According to DFT (r2SCAN), rhombohedral elemental antimony ([1-100] axis strained uniaxially by -0.5%) has an intraband plasma frequency ω_p (isotropic average) of 2.154 eV and a directionally averaged resistivity–mean free path product of 99.72 10⁻¹⁶ Ω m². According to DFT (PBEsol), cubic osmium monosilicide (Pm-3m) has an intraband plasma frequency ω_p (isotropic average) of 6.232 eV and a directionally averaged resistivity–mean free path product of 15.29 10⁻¹⁶ Ω m². At the DFT (PBEsol) level, B2 AlIr (P = 4 GPa) shows an intraband plasma frequency ω_p (isotropic average) of 4.364 eV and a directionally averaged resistivity–mean free path product of 23.38 10⁻¹⁶ Ω m². According to DFT (PBEsol), hexagonal AuGeSc (P6_3mc) has an intraband plasma frequency ω_p (isotropic average) of 1.512 eV, a free-carrier plasma energy in the ab plane of 1.667 eV, a bare c-axis plasma frequency ω_p,c of 1.143 eV, a directionally averaged resistivity–mean free path product of 71.50 10⁻¹⁶ Ω m², a basal-plane resistivity scaling figure of merit (ρ_0λ) of 71.43 10⁻¹⁶ Ω m² and a ρλ product along [001] of 71.65 10⁻¹⁶ Ω m². At the AM05 level, cubic HfOs (Pm-3m) shows an intraband plasma frequency ω_p (isotropic average) of 4.546 eV, a directionally averaged resistivity–mean free path product of 22.21 10⁻¹⁶ Ω m², a Hill-averaged Poisson ratio of 0.279, an aggregate compressional wave velocity V_P of 4.747 km/s, a transverse acoustic velocity v_T in polycrystalline form of 2.630 km/s and a Debye temperature Θ_D from the average sound velocity of 341.9 K. According to DFT (r2SCAN), In (I4/mmm) (+4.5% shear strain between [001] and [100]) (remark: doubtful: the k-mesh, or the interpolation on it, may be too coarse) has an intraband plasma frequency ω_p (isotropic average) of 10.85 eV and a directionally averaged resistivity–mean free path product of 7.127 10⁻¹⁶ Ω m². Measurements on unstrained In (I4/mmm) find a plasma energy of 10.9 eV (unrestricted Drude plus two-Lorentz fit). According to DFT (r2SCAN), CsCl-type RhMg (Pm-3m) has an intraband plasma frequency ω_p (isotropic average) of 7.217 eV and a directionally averaged resistivity–mean free path product of 7.705 10⁻¹⁶ Ω m². At the DFT (PBEsol) level, CsCl-type RhY shows an intraband plasma frequency ω_p (isotropic average) of 4.367 eV and a directionally averaged resistivity–mean free path product of 14.38 10⁻¹⁶ Ω m². According to DFT (r2SCAN), cubic scandium trialuminide (Pm-3m) (at the lattice parameters of RhAl3) has an intraband plasma frequency ω_p (isotropic average) of 6.382 eV, a directionally averaged resistivity–mean free path product of 11.89 10⁻¹⁶ Ω m², a Hill-averaged Poisson ratio of 0.213, an aggregate compressional wave velocity V_P of 9.806 km/s, a transverse acoustic velocity v_T in polycrystalline form of 5.920 km/s and a Debye temperature Θ_D from the average sound velocity of 804.5 K. Experimentally, unstrained ScAl3 (L1_2, Pm-3m) has a Poisson's ratio of 0.22 (298 K). At the DFT (r2SCAN) level, tetragonal MoSiTi (I4_1md) shows an intraband plasma frequency ω_p (isotropic average) of 2.558 eV, a free-carrier plasma energy in the ab plane of 2.807 eV, a bare c-axis plasma frequency ω_p,c of 1.970 eV, a directionally averaged resistivity–mean free path product of 22.05 10⁻¹⁶ Ω m², a basal-plane resistivity scaling figure of merit (ρ_0λ) of 19.01 10⁻¹⁶ Ω m² and a ρλ product along [001] of 32.41 10⁻¹⁶ Ω m². According to DFT (PBEsol), hexagonal CuNaSi (P6_3/mmc) has an intraband plasma frequency ω_p (isotropic average) of 6.867 eV, a free-carrier plasma energy in the ab plane of 7.667 eV, a bare c-axis plasma frequency ω_p,c of 4.888 eV, a directionally averaged resistivity–mean free path product of 8.514 10⁻¹⁶ Ω m², a basal-plane resistivity scaling figure of merit (ρ_0λ) of 7.022 10⁻¹⁶ Ω m² and a ρλ product along [001] of 14.80 10⁻¹⁶ Ω m². At the DFT (PBEsol) level, AlB2-type TiB2 (P6/mmm) (remark: doubtful) shows an intraband plasma frequency ω_p (isotropic average) of 3.563 eV and a free-carrier plasma energy in the ab plane of 3.650 eV. According to DFT (PBEsol), delafossite CoO2Pt has an intraband plasma frequency ω_p (isotropic average) of 4.646 eV, a free-carrier plasma energy in the ab plane of 5.690 eV, a bare c-axis plasma frequency ω_p,c of 0.090 eV, a directionally averaged resistivity–mean free path product of 21.88 10⁻¹⁶ Ω m², a basal-plane resistivity scaling figure of merit (ρ_0λ) of 14.59 10⁻¹⁶ Ω m² and a ρλ product along [001] of 51640 10⁻¹⁶ Ω m². According to DFT (PBEsol), AuCu3-type LuPd3 has an intraband plasma frequency ω_p (isotropic average) of 4.850 eV and a directionally averaged resistivity–mean free path product of 12.02 10⁻¹⁶ Ω m². According to DFT (r2SCAN), D022 NbPd3 (I4/mmm) (+3.6% shear, axes [001] and [110]) (remark: doubtful: the differences between the cells may be largely numerical noise or rounding) has an intraband plasma frequency ω_p (isotropic average) of 4.472 eV and a directionally averaged resistivity–mean free path product of 13.64 10⁻¹⁶ Ω m². According to DFT (PBEsol), tetragonal Ag2BC2 (I4/mmm) has an intraband plasma frequency ω_p (isotropic average) of 4.705 eV, a free-carrier plasma energy in the ab plane of 5.711 eV, a bare c-axis plasma frequency ω_p,c of 1.081 eV, a directionally averaged resistivity–mean free path product of 12.30 10⁻¹⁶ Ω m², a basal-plane resistivity scaling figure of merit (ρ_0λ) of 8.335 10⁻¹⁶ Ω m² and a ρλ product along [001] of 258.8 10⁻¹⁶ Ω m². According to DFT (PBEsol), CsCl-type ruthenium monosilicide ([110] axis strained uniaxially by +0.75%) has an intraband plasma frequency ω_p (isotropic average) of 5.599 eV, a directionally averaged resistivity–mean free path product of 17.64 10⁻¹⁶ Ω m², an E_strain of 0.422 meV/atom and a uniaxial stress (+ tensile, − compressive) of 1.559 GPa. At the DFT (r2SCAN) level, NaCl-type hafnium(IV) carbide shows an intraband plasma frequency ω_p (isotropic average) of 3.667 eV, a directionally averaged resistivity–mean free path product of 28.03 10⁻¹⁶ Ω m², a Hill-averaged Poisson ratio of 0.185, an aggregate compressional wave velocity V_P of 6.326 km/s, a transverse acoustic velocity v_T in polycrystalline form of 3.932 km/s and a Debye temperature Θ_D from the average sound velocity of 556.1 K. As measured, it has a Poisson's ratio of 0.18 (298 K) and a Debye temperature of 549 K (calorimetric, per gram-atom of alloy, low-temperature heat capacity). According to DFT (PBEsol), MoV2 (Fd-3m) has an intraband plasma frequency ω_p (isotropic average) of 4.395 eV, a directionally averaged resistivity–mean free path product of 11.74 10⁻¹⁶ Ω m², a Hill-averaged Poisson ratio of 0.342, an aggregate compressional wave velocity V_P of 6.538 km/s, a transverse acoustic velocity v_T in polycrystalline form of 3.203 km/s and a Debye temperature Θ_D from the average sound velocity of 445.8 K. According to DFT (PBEsol), cubic Laves phase Al2Lu has an intraband plasma frequency ω_p (isotropic average) of 4.157 eV, a directionally averaged resistivity–mean free path product of 14.13 10⁻¹⁶ Ω m², a Hill-averaged Poisson ratio of 0.194, an aggregate compressional wave velocity V_P of 5.166 km/s, a transverse acoustic velocity v_T in polycrystalline form of 3.184 km/s and a Debye temperature Θ_D from the average sound velocity of 393.2 K. Experimentally, it has a Debye temperature of 384 K (MgCu2 type, calorimetric, specific heat).